When TlNO2 (Amm2) is calculated with r²SCAN+rVV10, the calculated electronic band gap is 1.10 eV.
As measured, NaNbO3 (Pbcm) has a band gap of 3.4 eV (approximate typical value). We ran PBE on ilmenite-type NaNbO3 (R-3) and found that its calculated electronic band gap is 4.08 eV.
When AcNbO4 (No. 36) is calculated with HSE06, the calculated electronic band gap is 4.25 eV.
We ran r²SCANh on LiYCl4 (No. 88) and found that its calculated electronic band gap is 5.81 eV.
We ran r2SCAN on La2FeAs4 (Fmm2) and found that its calculated electronic band gap is 0.00 eV.
We ran HSE06 on antiperovskite Ca3SnO and found that its calculated electronic band gap is 0.37 eV.
When CsLuZnO3 (No. 63) is calculated with HSE06, the calculated electronic band gap is 4.39 eV.
We ran HSE06 on KMnCrSe2 (No. 119) and found that its calculated electronic band gap is 0.94 eV.
We ran HSE06 on RbAlSe2 (No. 122) and found that its calculated electronic band gap is 3.71 eV.
When Ca4PNCl2 (No. 166) is calculated with HSE06, the calculated electronic band gap is 1.70 eV.
When TlMgPS4 (No. 12) is calculated with HSE06, the calculated electronic band gap is 2.48 eV.
In the lab, Tl2S (R-3) shows a band gap of 1.0 eV (approximate). We ran r²SCAN+rVV10 on Tl2S (P-3m1) and found that its calculated electronic band gap is 0.00 eV.
When Ba2HfSiO6 (No. 225) is calculated with HSE06, the calculated electronic band gap is 5.75 eV.
As measured, BaBrF (P4/nmm) has a band gap of 8.3 eV (excitation spectrum threshold). When matlockite-type BaBrF is calculated with an optimally tuned hybrid with spin-orbit coupling, the calculated electronic band gap is 7.62 eV.
When LiSrBiS (P4/nmm) (no spin) is calculated with r2SCAN, the calculated electronic band gap is 0.00 eV.
We ran r2SCAN on CaCu3Al4O12 (Im-3) and found that its calculated electronic band gap is 0.00 eV.
We ran HSEsol on Ba2SrAg3P3 (No. 187) and found that its calculated electronic band gap is 0.29 eV.
In experiments on MgSiO3 (enstatite, Pbca), the band gap is 8.8 eV (300 K, normal-incidence specular reflectance). When high-pressure clinoenstatite (MgSiO3) (C2/c) is calculated with r²SCAN0, the calculated electronic band gap is 8.06 eV.
When LiCrVF6 (No. 150) is calculated with r²SCAN+U, the calculated electronic band gap is 1.40 eV.
Experimentally, SbSeI (Pnma) has a band gap of 1.7 eV (powder, diffuse reflectance). We ran HSE06 on SbSeI (No. 62) and found that its calculated electronic band gap is 2.06 eV.
We ran HSE06 on AuScO2 (No. 166) and found that its calculated electronic band gap is 2.91 eV.
We ran HSE06 on BaPbSiO3(SeO3) (No. 8) and found that its calculated electronic band gap is 4.50 eV.
We ran PBE on Ta5B6 (No. 65) and found that its calculated electronic band gap is 0.00 eV.
We ran PBE0 on Pb2CdF6 (No. 164) and found that its calculated electronic band gap is 5.76 eV.
When KNaTa2O6 (No. 225) is calculated with r2SCAN, the calculated electronic band gap is 2.71 eV.
When CsNbCl3 (Fd-3m) is calculated with r²SCAN+rVV10, the calculated electronic band gap is 0.00 eV.
We ran r²SCAN+U on MgFeCr4O8 (No. 216) and found that its calculated electronic band gap is 2.07 eV.
When HfClF3 (No. 14) is calculated with r²SCAN+rVV10, the calculated electronic band gap is 5.38 eV.
Experiment gives BiO2 (C2/c) an optical gap of 2.0 eV (at an unstated temperature). We ran r2SCAN on BiO2 (C2/c) and found that its calculated electronic band gap is 1.03 eV.
We ran HSE06 on NaB2CO5 (No. 1) and found that its calculated electronic band gap is 5.47 eV.
We ran PBE on scheelite-type AgTcO4 (I41/a) and found that its calculated electronic band gap is 1.84 eV.
We ran HSE06 on RbAg2PS4 (No. 121) and found that its calculated electronic band gap is 2.27 eV.